Simulation summary

Within a fit to the RPA's screening (on r²SCAN's bands), orthorhombic AgPtAsS2 (Cmc21, no. 36) is found to have an inverse screening length of 1.31 Å⁻¹.
cubic Co2VGe (Fm-3m, no. 225) was studied in r2SCAN, where its atomic volume equals 12 Å^3/atom.
Within r2SCAN, a neutral vacant N site (VN) in tetragonal LaNiBN (P4/nmm, no. 129) is found to have a vacancy-induced change in total magnetic moment of 0.87 Bohr magnetons.
Within HSE06, La3Ga5ZrO14 (P321) is found to have a HSE06 Fermi surface complexity factor for electrons of 1, a HSE06 conduction-band effective mass in the light-mass direction of 0.37 m_0, a maximum eigenvalue of the electron effective mass tensor at the HSE06 level of 0.50 m_0, a HSE06 minimum direct CB1–CB2 splitting near the CBM of 1.05 eV, an assured HSE06 conduction-band complexity factor of 1 and an assured m*_DOS,e (HSE06) of 0.44 m_0.
Within r²SCAN+rVV10, Cd2ZnS3 (Imm2) is found to have a formation energy of -0.8 eV atom⁻¹.
Within r²SCAN+rVV10, for its lowest face, hexagonal Zr5Sb3Se (P63/mcm, no. 193) is found to have a surface energy γ of 1.12 J/m² and a work function of 3.94 eV.
La3Mo4O16F (P-1) was studied in r2SCAN, where its shear elastic modulus equals 27 GPa and its Young modulus equals 70 GPa.
Within r2SCAN, tetragonal Sc2TaCo5B2 (P4/mbm, no. 127) is found to have a formation energy of -0.4 eV atom⁻¹.
Within the study of a defect (r²SCAN, against HSE06's band edges), an interstitial F atom (F_i) in NiAs-type BaO (P63/mmc, no. 194) is found to have a ΔE_f of the defect at midgap under optimal growth conditions for its formation of 1.12 eV and a mid-gap formation enthalpy ΔH_f of the F interstitial (Δμ_F = 0 relative to the element) of -2.96 eV.
The (111) surface of YPd5P (P4/mmm) was studied in r2SCAN, where its workfunction equals 4.3 eV.
Within r2SCAN, hexagonal ThCo3Si2 (P6/mmm, no. 191) is found to have a formation energy of -0.5 eV atom⁻¹.
Within r2SCAN, the (301) face of tetragonal Hf3Ge2 (P4/mbm, no. 127) is found to have a workfunction of 4.0 eV.
Within HSE06+D3, InTe (P63/mmc) is found to have a theoretical energy band gap of 0.8 eV. Experiment gives InTe (P63/mmc) a band gap of 2.1 eV (film, 1 layer, scanning tunnelling spectroscopy).
The (11-20) face of rhombohedral Bi6WO12 (R-3, no. 148) was studied in r2SCAN, where its E_ads(H) on an anion equals 0.65 eV.
orthorhombic SbAsSe3 (Pnma, no. 62) was studied in HSE06, where its theoretical smallest direct band-gap energy E_g,dir equals 1.04 eV and its bandgap calculated with spin–orbit coupling (SOC) equals 0.93 eV.
The (02-21) surface of Hf2Zr6N (P-3m1) was studied in r2SCAN, where its workfunction equals 3.8 eV.
Within r2SCAN, the (110) face of monoclinic ZnSnSbP (Cc, no. 9) (remark: may be polar) is found to have a specific surface energy of 0.6 J/m².
Within r²SCAN+rVV10, the (20-1) face of monoclinic Au2TlBi2 (C2/m, no. 12) is found to have a specific surface energy of 0.4 J/m².
A neutral vacant Se site (VSe) in orthorhombic SrGdCuSe3 (Pnma, no. 62) (Se-rich regime) was studied in r²SCAN+rVV10, where its defect formation energy equals 4.0 eV.
Within r2SCAN, the (01-12) surface of Y2Mn2Co15 (R-3m) is found to have a specific surface energy of 2.1 J/m².
orthorhombic Mg2ZnS3 (Cmc21, no. 36) (gap: HSE06, wavelength: 589, thickness: 500) was studied in r²SCAN with independent particles and HSE06's gap, at 589 nm, where its index of refraction at λ = 589 nm (if hν is below the direct bandgap) equals 2.13 and its optical birefringence at λ = 589 nm (provided ħω is below the direct bandgap) equals 0.017.
monoclinic Ra3Co2O7 (P2/c, no. 13) was studied in HSE06, where its theoretical smallest direct band-gap energy E_g,dir equals 1.35 eV.
cubic ordered In0.875Al0.125As (F-43m, no. 216) was studied in r2SCAN, where its formation energy equals -0.4 eV atom⁻¹.
alpha-Cu3V2O8 was studied in r²SCAN+U, where its site magnetic moment (max.) equals 0.67 Bohr magnetons, its saturation magnetization equals 0.00 T and its magnetic energy difference ΔE = E_other − E_FM (lowest-energy other order) equals -10 meV per magnetic atom.
Within r²SCAN+rVV10, rhombohedral Bi3AsTe3S3 (R3m, no. 160) is found to have an atomic volume of 29 Å^3/atom.
Within r2SCAN, the (111) face of orthorhombic Y2ZnS4 (Pnma, no. 62) is found to have a specific surface energy of 0.7 J/m².
orthorhombic Ca2SiSe4 (Pnma, no. 62) was studied in HSE06, where its theoretical smallest direct band-gap energy E_g,dir equals 3.46 eV and its bandgap calculated with spin–orbit coupling (SOC) equals 3.42 eV.
hexagonal ZrPtAl (P-62m, no. 189) was studied in r2SCAN, where its elongation ratio of the Wulff shape equals 1, its flatness of the Wulff construction equals 1.02, its Wulff area fraction of the main facet family equals 46 %, its mean specific surface energy of the Wulff polyhedron equals 1.862 J/m², its formation energy E_f of 5 nm NPs equals -0.884 eV atom⁻¹ and its equilibrium morphology sphericity equals 0.96.
Within r2SCAN, monoclinic HgWO4 (C2/c, no. 15) is found to have a density of 9.07 g cm⁻³, a formation energy with respect to competing phases of -29 meV atom⁻¹ and a cohesive energy per atom of 5.00 eV atom⁻¹. Measurements on HgWO4 (C2/c) find a density of 9.212 g/cm³ (monoclinic).
Within r²SCAN, against HSE06's band edges, Fe at the Bi position (FeBi) in Aurivillius-phase SrBi2Ta2O9 (Cmc21, no. 36) is found to have a position of the defect's donor level below E_CBM of 2.67 eV, an acceptor level position above E_v of 2.85 eV and a depth of the defect's deepest level from the nearer band edge of 1.08 eV.
wolframite InTaO4 was studied in HSE06, where its electronic part of the relative permittivity (ε_el) equals 4.24, its lowest optical phonon frequency at Γ equals 109 cm^-1 and its max. Gamma-point phonon frequency (incl. LO/TO splitting) equals 831 cm^-1.
triclinic Tl2CN2 (P-1, no. 2) was studied in HSE06, where its theoretical energy band gap equals 2.1 eV.